Calculated properties

Ag3PSe4 (P-43m, No. 215) / HSE (remark: doubtful) / calculated band gap: 0.38 eV
wurtz-stannite Cu2S4SiZn, +1.5% strain applied along the [001] axis / HSE / calculated band gap: 2.67 eV [experiment: unstrained Cu2S4SiZn (orthorhombic, wurtzite-derived, Pmn21): band gap 2.94 eV]
Cs3H3MoO3 (R3, No. 146), -1% strain applied along the [1-100] axis / WC / calculated band gap: 2.81 eV
Ag2Ga2ScSr (P-3m1, No. 164) / optB88-vdW / calculated band gap: 0.00 eV
LuZnPO (R-3m), +2.4% uniaxial strain along [0001] / r²SCAN / calculated band gap: 1.14 eV
C2H10N2O5 (P2_12_12, No. 18), at a pressure of 2 GPa / TASK / calculated band gap: 4.19 eV
CFN (I4mm), at 2 GPa / DD-PBE0 / calculated band gap: 10.63 eV
CoCuO4 (I4_1md, No. 109) / rev-vdW-DF2 / calculated band gap: 0.00 eV
NiMoF6 (R-3), -1.2% uniaxial strain along [0001] / evGW@r2SCAN / calculated band gap: 4.40 eV
FePb (P6/mmm, No. 191) / TM / calculated band gap: 0.00 eV
GaSSeTl (P3m1, No. 156), +1.5% strain applied along the [1-100] axis / HSE06+D3 / calculated band gap: 0.83 eV
F2NpO2 (R-3m, No. 166), +3% strain applied along the [11-20] axis / rVV10+SOC / calculated band gap: 0.21 eV
Sr8Ir4Fe3Co (R3m), on the lattice of Sr8Ir4CoPt3 / r²SCAN / calculated band gap: 0.00 eV
SO2 (Aea2), at 2 GPa / HSE06+D3 / calculated band gap: 4.09 eV
Se3V2 (P-31c, No. 163), keeping the Cr2Se3 lattice / r²SCAN / calculated band gap: 0.00 eV
CGeSi3 (Imm2, No. 44) / vdW-DF2 / calculated band gap: 0.00 eV
S2Se2SnTi (P-1, No. 2), keeping the SnSiS2Se2 lattice / MS-PBEl / calculated band gap: 0.00 eV
Al2Fe5 (R-3m, No. 166) / GGA-PBEsol / calculated band gap: 0.00 eV
As2Ga6InSb5 (R3m, No. 160), -1.5% biaxial strain parallel to (0001) / GGA-PBEsol / calculated band gap: 0.00 eV
CuF6Tc (R-3, No. 148) / OFR2 / calculated band gap: 0.00 eV
ε-InSe (P-6m2) / HSE06+D3 / calculated band gap: 1.22 eV [experiment: band gap 1.31 eV (4 K, near-band-edge photoluminescence peak)]
HfS2 (P6_3/mmc, No. 194) / HSE12 / calculated band gap: 1.15 eV [experiment: HfS2 (P-3m1): band gap 1.96 eV (n-type)]
Co2RuV (P4/mmm, No. 123) / HSEsol / calculated band gap: 0.00 eV
H2O3V (C2/c, No. 15), AFM, alternating (001) planes / HSE06+D3(BJ) / calculated band gap: 3.26 eV